Calculated properties

Task: estimate the PW91 result for a free-standing 2D crystal of HfTe2 (+1% in-plane biaxial strain) (remark: without LO-TO splitting).
Answer: top zone-centre optical mode 174 cm⁻¹

Task: estimate the PET-OMat-S (machine-learned potential) result for ScAlB4 [Pmmm] (remark: without LO-TO splitting).
Answer: top zone-centre optical mode 932 cm⁻¹

Q: What does PBE+D3(BJ) give for HfSSe [P3m1, no. 156] (remark: without LO-TO splitting)?
A: The top zone-centre optical mode is 305 cm⁻¹.

Task: estimate the PBEsol result for O3-LiCoO2 (remark: without LO-TO splitting).
Answer: top zone-centre optical mode 586 cm⁻¹
Measurements on LiCoO2 (R-3m) find a highest zone-centre phonon of 595 cm⁻¹ (rhombohedral layered, Raman spectroscopy).

Q: What does LDA give for CuAu-ordered GaAlAs2 (remark: without LO-TO splitting)?
A: The top zone-centre optical mode is 376 cm⁻¹.

Task: estimate the PBE+D3(BJ) result for zinc blende InP (remark: without LO-TO splitting).
Answer: top zone-centre optical mode 298 cm⁻¹
Experiment gives it a highest zone-centre phonon of 306.9 cm⁻¹ (zinc blende (B3), confocal micro-Raman).

Q: What does MACE-MPA-0 (machine-learned potential) give for HfMoN2 [P-6m2] (at 3 GPa) (remark: without LO-TO splitting)?
A: The top zone-centre optical mode is 449 cm⁻¹.

Task: estimate the PET-OMAD-S (machine-learned potential) result for YSe [Fm-3m] (on the lattice of YTe) (remark: without LO-TO splitting).
Answer: top zone-centre optical mode 140 cm⁻¹

Task: estimate the SevenNet-l3i5 (machine-learned potential) result for HfGeO4 [R-3m, no. 166] (remark: without LO-TO splitting).
Answer: top zone-centre optical mode 565 cm⁻¹

Task: estimate the PBE result for GaAlNP [P3m1, no. 156] (remark: without LO-TO splitting).
Answer: top zone-centre optical mode 682 cm⁻¹

Task: estimate the GFN1-xTB (tight binding) result for 2H-WSe2 (uniaxial strain ∥ [11-20]: +3%) (remark: without LO-TO splitting).
Answer: top zone-centre optical mode 306 cm⁻¹
In the lab, unstrained WSe2 (P63/mmc) shows a highest zone-centre phonon of 310 cm⁻¹ (resonant Raman scattering).

Task: estimate the rigid-ion Morse (force field) result for MgCo4O5 [I-4, no. 82] (remark: without LO-TO splitting).
Answer: top zone-centre optical mode 554 cm⁻¹